First-principles data

HSE06 hybrid DFT gives BaRuAsO6 (space group P312) (remark: not the ground state) a maximum local spin moment of 1.795 μB.
DFT-LDA gives SnMn2CdO6 (space group R3) a maximum local spin moment of 4.607 μB.
B3LYP gives MnCaS2O8 (space group C2/m) (on the lattice of CaCoS2O8) a maximum local spin moment of 4.403 μB.
SCAN+rVV10 gives VGaF6 (space group R-3) (on the lattice of NiGaF6) a maximum local spin moment of 1.850 μB.
r²SCAN+SOC predicts that α-Cr2O3 (remark: not the ground state) has a maximum local spin moment of 2.932 μB and a maximum absolute m_orb over all atomic sites of 0.022 μB. Measurements on it find an ordered moment of 2.48 μB (for Cr, by spherical neutron polarimetry).
HSE06 hybrid DFT predicts that KTiF2Cl2 (space group P4/mmm) has a maximum local spin moment of 0.909 μB.
DFT (PBEsol) gives CoW3 (space group Pm-3n) (on the lattice of V3Co) (remark: doubtful: two programs disagree under PBEsol) a maximum local spin moment of 0.053 μB.
DFT-LDA gives MnHgBeTe3 (space group Imm2) (remark: not the ground state) a maximum local spin moment of 4.102 μB.
HSE06 hybrid DFT gives Ba2SrRuO6 (space group I4/m) (-0.5% biaxial strain in the (001) plane) (remark: not the ground state) a maximum local spin moment of 1.173 μB, an energy difference ΔE with respect to the unstrained lattice of 0.504 meV/atom and a half-trace of the in-plane stress tensor (compression negative) of -1.042 GPa.
r²SCAN+rVV10 gives InGeCrF6 (space group P3) (on the lattice of InSnCrF6) (remark: doubtful) a maximum local spin moment of 2.517 μB.
DFT-LDA predicts that VTe2 (space group P-6m2) (+1% biaxial strain in the (0001) plane) has a maximum local spin moment of 1.087 μB.
DFT (PBEsol) predicts that EuMnSbF (space group Pmmn) has a maximum local spin moment of 6.670 μB.
DFT (PBEsol) gives magnetite (Fe3O4) (remark: doubtful: the run may have ended in a false, metastable or unconverged electronic or spin state) a maximum local spin moment of 3.148 μB. Experimentally, it has an ordered moment of 3.6 μB (single crystal, for Fe, 298 K, B (octahedral) site, possibly 1.2% Ti, room temperature uncertain).
r²SCAN+rVV10 predicts that RhZnF6 (space group R-3) (+0.8% biaxial strain in the (0001) plane) has a maximum local spin moment of 0.640 μB.
DD-r²SCANH predicts that CrCuO2 (space group Cmcm) has a maximum local spin moment of 2.559 μB. As measured, CrCuO2 (R-3m) has an ordered moment of 2.8 μB (single crystal, for Cr, 5 K, neutron diffraction).
HSE06 hybrid DFT predicts that GdSiO (space group C2/m) (-2% uniaxial strain along [11-20]) has a maximum local spin moment of 6.929 μB, an energy difference ΔE with respect to the unstrained lattice of 3.910 meV/atom and a uniaxial tensile stress (negative in compression) of -3.529 GPa.
HSE06 hybrid DFT gives Er2O2S (space group P-3m1) a maximum local spin moment of 2.970 μB.
r²SCAN+rVV10 gives NiMg2N2 (space group Fmmm) a maximum local spin moment of 1.171 μB.
revTPSS predicts that MgVO3 (space group Cmcm) (+1.6% biaxial strain in the (100) plane, other dimensions held) has a maximum local spin moment of 0.980 μB.
HSEsol predicts that SnFeAg2S4 (space group Fmm2) has a maximum local spin moment of 3.505 μB.
rVV10 gives ErSBr (space group Pmmn) a maximum local spin moment of 2.826 μB.
DFT (PBEsol) predicts that Mn2Cd3SeTe4 (space group I-4m2) (on the lattice of Cd3Zn2SeTe4) has a maximum local spin moment of 4.315 μB.
PBEsol+SOC gives FeSr2BaO5 (space group Immm) (remark: doubtful: the k-mesh, or the interpolation on it, may be too coarse) a maximum local spin moment of 2.368 μB.
PBEsol0 predicts that WNiO4 (space group P2/c) (-2% biaxial strain in the (001) plane) (remark: not the ground state) has a maximum local spin moment of 1.720 μB. Measurements on unstrained WNiO4 (P2/c) find an ordered moment of 2.25 μB (single crystal, for Ni, single-crystal neutron diffraction).
HSE06 hybrid DFT predicts that VNbF6 (space group I4/mmm) (+0.5% uniaxial strain along [110]) has a maximum local spin moment of 2.406 μB, an energy difference ΔE with respect to the unstrained lattice of 0.285 meV/atom and a uniaxial tensile stress (negative in compression) of 1.117 GPa.
HSE06 hybrid DFT gives CuBi2CrO6 (space group C2/m) a maximum local spin moment of 1.828 μB.
DFT (PBEsol) gives VMoF6 (space group R-3) (+0.75% uniaxial strain along [11-20]) a maximum local spin moment of 1.853 μB, an energy difference ΔE with respect to the unstrained lattice of 0.069 meV/atom and a uniaxial tensile stress (negative in compression) of 0.227 GPa.
SCAN+rVV10 predicts that CuAcF6 (space group C2/m) has a maximum local spin moment of 1.205 μB.
HSE06 hybrid DFT gives Co3HoB2 (space group P6/mmm) (+3% uniaxial strain along [11-20]) a maximum local spin moment of 3.961 μB. When unstrained Co3HoB2 (phase not stated) is measured, the ordered moment is 5.08 μB (for Ho, 4.5 K, neutron diffraction).
r²SCAN+rVV10 predicts that NiMg2O3 (space group Immm) has a maximum local spin moment of 1.634 μB.
MS-B86bl gives CsOsF6 (space group R-3m) a maximum local spin moment of 2.246 μB.
HSE06 hybrid DFT predicts that Sn2CoI6 (space group C2/m) (on the lattice of CoPb2I6) has a maximum local spin moment of 2.679 μB.